Calculated properties

tetragonal Ru3Ag in P4/mmm was studied in LDA, where its mean atomic volume equals 14 Å^3/atom. Within SCC-DFTB (tight binding), cubic diamond (carbon) (under 3 GPa) is found to have a mean atomic volume of 6 Å^3/atom. Experiment gives C (Fd-3m) at ambient pressure a volume of 5.67 Å³/atom (293 K, diffraction). Within PET-MAD-S 1.6 (machine-learned potential), alpha-caesium bifluoride is found to have a mean atomic volume of 18 Å^3/atom. trigonal TiAl2 in P-3m1 was studied in PBEsol, where its mean atomic volume equals 16 Å^3/atom. In experiments on TiAl2 (Cmmm), the volume is 16.09 Å³/atom (diffraction). rhombohedral ordered Ga0.5Al0.5N in R3m (+0.5% strain applied along the [1-100] axis) was studied in PBE, where its mean atomic volume equals 11 Å^3/atom. Within PBEsol, rock-salt RbBr in Fm-3m is found to have a mean atomic volume of 40 Å^3/atom. When it is measured, the volume is 40.65 Å³/atom (diffraction). hexagonal RuIr in P-6m2 was studied in vdW-DF-cx, where its mean atomic volume equals 14 Å^3/atom. tetragonal Al2BAs3 in I-4m2 was studied in PBE, where its mean atomic volume equals 20 Å^3/atom. titanium mononitride (+2% strain applied along the [111] axis) was studied in RPBE, where its mean atomic volume equals 10 Å^3/atom. In the lab, unstrained TiN (Fm-3m) shows a volume of 9.51 Å³/atom (diffraction). orthorhombic titanium diselenide in Pbcn was studied in MACE-MPA-0 (machine-learned potential), where its mean atomic volume equals 22 Å^3/atom. When TiSe2 (P-3m1) is measured, the volume is 21.80 Å³/atom (diffraction). tetragonal Al2GaP2As in I-4m2 was studied in PBEsol, where its mean atomic volume equals 21 Å^3/atom. Within PET-OMat-S (machine-learned potential), LiZnP in F-43m (at 8 GPa) is found to have a mean atomic volume of 14 Å^3/atom. Experiment gives LiZnP (F-43m) at ambient pressure a volume of 16.08 Å³/atom (diffraction). rocksalt lead(II) selenide (ε_biax = -1% in the (111) plane) was studied in GFN1-xTB (tight binding), where its mean atomic volume equals 26 Å^3/atom. As measured, unstrained PbSe (Fm-3m) has a volume of 28.45 Å³/atom (120 K, diffraction). Within PBEsol, WC-type zirconium monotelluride (+1.2% strain applied along the [0001] axis) is found to have a mean atomic volume of 23 Å^3/atom. When unstrained ZrTe (P-6m2) is measured, the volume is 23.68 Å³/atom (diffraction). half-Heusler ScPdSb in F-43m (at 1.5 GPa) was studied in optB88-vdW, where its mean atomic volume equals 22 Å^3/atom. trigonal ScAl2N3 in P3m1 (+1% strain applied along the [0001] axis) was studied in PBEsol, where its mean atomic volume equals 12 Å^3/atom. niobium metal (ε_biax = +1.5% in the (001) plane) was studied in LDA, where its mean atomic volume equals 17 Å^3/atom. In experiments on unstrained Nb (Im-3m), the volume is 17.98 Å³/atom (diffraction). Within LDA, cubic barium fluoride is found to have a mean atomic volume of 19 Å^3/atom. When it is measured, the volume is 19.86 Å³/atom (diffraction). ScAlN2 in P4/mmm was studied in PBE, where its mean atomic volume equals 10 Å^3/atom. Within PBEsol, AlB2-type zirconium diboride (under 5 GPa) is found to have a mean atomic volume of 10 Å^3/atom. As measured, ZrB2 (P6/mmm) at ambient pressure has a volume of 10.18 Å³/atom (diffraction). Within rSCAN, tetragonal WHfSi in I4mm is found to have a mean atomic volume of 17 Å^3/atom. RuRhNiAl3 in P4mm was studied in LDA, where its mean atomic volume equals 12 Å^3/atom. tetragonal LuVSe4 in I41/amd was studied in r2SCAN, where its mean atomic volume equals 27 Å^3/atom. rhombohedral Ba3Al3SiGe2H3 in R3 was studied in PBEsol, where its mean atomic volume equals 21 Å^3/atom. stishovite (silicon dioxide) in P42/mnm (under 7.5 GPa) was studied in PBEsol, where its mean atomic volume equals 8 Å^3/atom. When SiO2 (P42/mnm) at ambient pressure is measured, the volume is 7.75 Å³/atom (diffraction). Within PBE, CsCl-type nickel monoaluminide is found to have a mean atomic volume of 12 Å^3/atom. As measured, NiAl (Pm-3m) has a volume of 11.96 Å³/atom (diffraction). Within PBEsol, rock-salt LiCl in Fm-3m (-3% biaxial strain in the (110) plane) is found to have a mean atomic volume of 16 Å^3/atom. In experiments on unstrained LiCl (Fm-3m), the volume is 17.00 Å³/atom (diffraction). Within PBEsol, tetragonal ditantalum silicide in I4/mcm (ε_biax = +1% in the (110) plane) is found to have a mean atomic volume of 16 Å^3/atom. Within PBEsol, hexagonal SrZn5 in P6/mmm is found to have a mean atomic volume of 18 Å^3/atom. As measured, SrZn5 (Pnma) has a volume of 19.59 Å³/atom (diffraction). Within PBE+D4, trigonal AlBN2 in P3m1 (-2.25% strain applied along the [1-100] axis) is found to have a mean atomic volume of 8 Å^3/atom. α-diplatinum silicide (ε_biax = -0.5% in the (001) plane) was studied in PBEsol, where its mean atomic volume equals 15 Å^3/atom. In the lab, unstrained Pt2Si (I4/mmm) shows a volume of 15.49 Å³/atom (diffraction). cubic perovskite caesium cadmium bromide was studied in PBEsol, where its mean atomic volume equals 33 Å^3/atom. Experiment gives it a volume of 30.28 Å³/atom (diffraction).